{"compound": "RaIF", "space_group": "P4/nmm", "method": "HSE06", "calculated electronic band gap [eV]": 5.24}
{"compound": "LiBeF3", "space_group": "C2/c", "experimental value": "LiBeF3 (phase not stated): refractive index = 1.35", "method": "r2SCAN, of the electrons alone, at long wavelengths", "birefringence δ": 0.005, "RI": 1.397}
{"compound": "C15 Laves phase BaPd2", "space_group": "Fd-3m", "method": "r²SCAN", "fraction of incident solar radiation absorbed by a flat surface [%]": 51, "quasi-static Q_LSPR (−ε1/ε2) at 633 nm": 0.00, "reflectivity at 633 nm [%]": 54, "visible light transmittance of a film 10 nm thick [%]": 23, "reflectivity difference ΔR between polarisations at λ = 633 nm [points]": 0, "average interband ε2 from 800 to 2500 nm": 17.2}
{"compound": "NiAs-type rhodium monotelluride", "system": "compare: structure", "experimental value": "volume = 19.51 Å³/atom (diffraction)", "method": "PBE", "PBE-optimized volume [Å3/atom]": 20.35, "formation energy ΔEf at the Perdew–Burke–Ernzerhof level [eV atom⁻¹]": -0.295}
{"compound": "PdIn2Te3 (palladium indium telluride)", "space_group": "P-3m1", "method": "linear response in r2SCAN", "λep (r2SCAN)": 0.78}
{"compound": "Tl2NiSiSe4", "space_group": "I4/mcm", "method": "r2SCAN+rVV10, averaged at 300 K", "average hole effective mass [m0]": 0.62}
{"compound": "caesium zirconate", "space_group": "Cmcm", "method": "HSE06", "ΔEf [eV atom⁻¹]": -2.49}
{"compound": "CdSbS2Cl", "space_group": "Pnma", "method": "HSE06", "calculated smallest valence-to-conduction band separation at the same k-point [eV]": 2.45, "bandgap calculated with spin–orbit coupling (SOC) [eV]": 2.33, "density ρ [g cm⁻³]": 4.59, "decomposition energy ΔEd (compound minus competing phases) [meV/atom]": 6}
{"compound": "ZrCuGe (zirconium copper germanide)", "space_group": "I4/mmm", "method": "r²SCAN", "ΔEf [eV atom⁻¹]": -0.64}
{"compound": "MgGa2Ge2O8", "space_group": "P21/c", "method": "r²SCAN", "electron density-of-states effective mass [m0]": 0.36, "minimum directional electron effective mass [m0]": 0.34, "largest principal value of the conduction-band effective mass tensor [m0]": 0.38, "vertical energy gap from the conduction band edge to the next band up [eV]": 2.69, "m*_DOS,h [m0]": 8.82, "mh* along the lightest direction [m0]": 4.39}
{"compound": "K2PdTe2", "space_group": "Immm", "method": "r2SCAN+rVV10", "ΔEf [eV atom⁻¹]": -0.90}
{"compound": "intermetallic U2Ru3Ga", "space_group": "R-3m", "method": "r²SCAN", "electron velocity at the Fermi level [10⁵ m/s]": 2.33}
{"compound": "LuAuO2 (lutetium gold oxide)", "space_group": "R-3m", "method": "HSE06", "mean atomic volume [Å3/atom]": 15.8}
{"compound": "intermetallic Y2MgPd2", "space_group": "P4/mbm", "system": "wavelength: 633, thickness: 10", "method": "PBEsol", "average 400–700 nm optical absorption per particle volume for a small spherical nanoparticle in water [μm² per μm³]": 21.6, "average 700–1350 nm optical absorption per particle volume for a small spherical nanoparticle in water [μm² per μm³]": 5.4, "average interband ε2 from 800 to 2500 nm": 41.6}
{"compound": "CuSc3SiS7", "space_group": "P63", "method": "r²SCAN", "maximum electromechanical coupling coefficient k_t² [%]": 7.2, "maximum longitudinal piezoelectric strain coefficient [pC/N]": 16.0, "piezoelectric coefficient e33 along the direction of its maximum [C/m2]": 1.13, "maximum effective transverse piezoelectric coefficient e31,f [C/m2]": 0.88, "highest longitudinal piezoelectric g constant [mV m/N]": 88.0, "maximum energy harvesting figure of merit e31,f²/ε [GPa]": 4.0}
{"compound": "Rb2Sr(CO3)2", "space_group": "R-3m", "method": "r²SCAN", "calculated electronic band gap [eV]": 4.77}